Simulation summary

hexagonal Au3 Dy1 Ga2 (P6/mmm); r2SCAN (remark: doubtful); density of electronic states g(E) within roughly 0.2 eV on either side of the Fermi level: 1.196 states/eV per atom; spin polarization near EF: -65.96 %
trigonal N3 Nb1 Zr2 (P-3m1); r2SCAN; density of electronic states g(E) within roughly 0.2 eV on either side of the Fermi level: 0.348 states/eV per atom; direction-averaged Drude plasma frequency: 7.990 eV; basal-plane Drude plasma energy ħω_p: 8.231 eV; free-carrier plasma energy in the c direction: 7.486 eV; ⟨ρλ⟩ (orientational average): 7.164 10⁻¹⁶ Ω m²; in-plane ρ0 × λ (⊥ c): 6.589 10⁻¹⁶ Ω m²
cubic Ga1 Re3 (Fm-3m); LDA; density of electronic states g(E) within roughly 0.2 eV on either side of the Fermi level: 0.875 states/eV per atom; polycrystalline shear modulus in the Voigt-Reuss-Hill approximation: 75.15 GPa; VRH Young's modulus: 209.6 GPa; elastic tensor component C11: 377.9 GPa; elastic tensor component C12: 307.1 GPa; elastic tensor component C44: 123.7 GPa
Hf3ZrCN3 (P3m1); HSE06; density of electronic states g(E) within roughly 0.2 eV on either side of the Fermi level: 0.200 states/eV per atom
SrRhSn (P4/nmm), +1% uniaxial strain along [110]; PBEsol; density of electronic states g(E) within roughly 0.2 eV on either side of the Fermi level: 0.787 states/eV per atom; energy difference ΔE with respect to the unstrained lattice: 0.852 meV per atom; stress along the uniaxial loading direction (positive for tension): 0.789 GPa
tetragonal Au1 Nb2 (I4/mcm); HSE06; density of electronic states g(E) within roughly 0.2 eV on either side of the Fermi level: 0.667 states/eV per atom
tetragonal Ga1 Nb1 Ni6 (P4/mmm); WC; density of electronic states g(E) within roughly 0.2 eV on either side of the Fermi level: 0.218 states/eV per atom
orthorhombic Au2 Ge1 Mg1 Sr1 (Imm2); HSE06; density of electronic states g(E) within roughly 0.2 eV on either side of the Fermi level: 0.398 states/eV per atom
tetragonal Co2 Ga1 Hf1 (P4/mmm), +3% biaxial strain in the (001) plane, other dimensions held; LAK; density of electronic states g(E) within roughly 0.2 eV on either side of the Fermi level: 0.752 states/eV per atom; average Fermi velocity: 2.746 10⁵ m/s
rhombohedral Au3 Y2 Zn1 (R-3m); vdW-DF-cx; density of electronic states g(E) within roughly 0.2 eV on either side of the Fermi level: 0.667 states/eV per atom
D03 Fe3Ga (Fm-3m), at 4 GPa; WC; density of electronic states g(E) within roughly 0.2 eV on either side of the Fermi level: 0.927 states/eV per atom; average Fermi velocity: 2.468 10⁵ m/s; spin polarization near EF: -44.17 %; maximum site-projected spin moment: 2.422 μB; vs measured: Fe3Ga (Fm-3m) at ambient pressure: ordered moment 1.7 μB (for Fe)
tetragonal Al3 Mo1 Ru4 (P4/mmm); PBEsol; density of electronic states g(E) within roughly 0.2 eV on either side of the Fermi level: 0.416 states/eV per atom; polycrystalline shear modulus in the Voigt-Reuss-Hill approximation: 116.7 GPa; VRH Young's modulus: 302.1 GPa; elastic tensor component C11: 407.7 GPa; elastic tensor component C12: 164.0 GPa; elastic tensor component C13: 162.6 GPa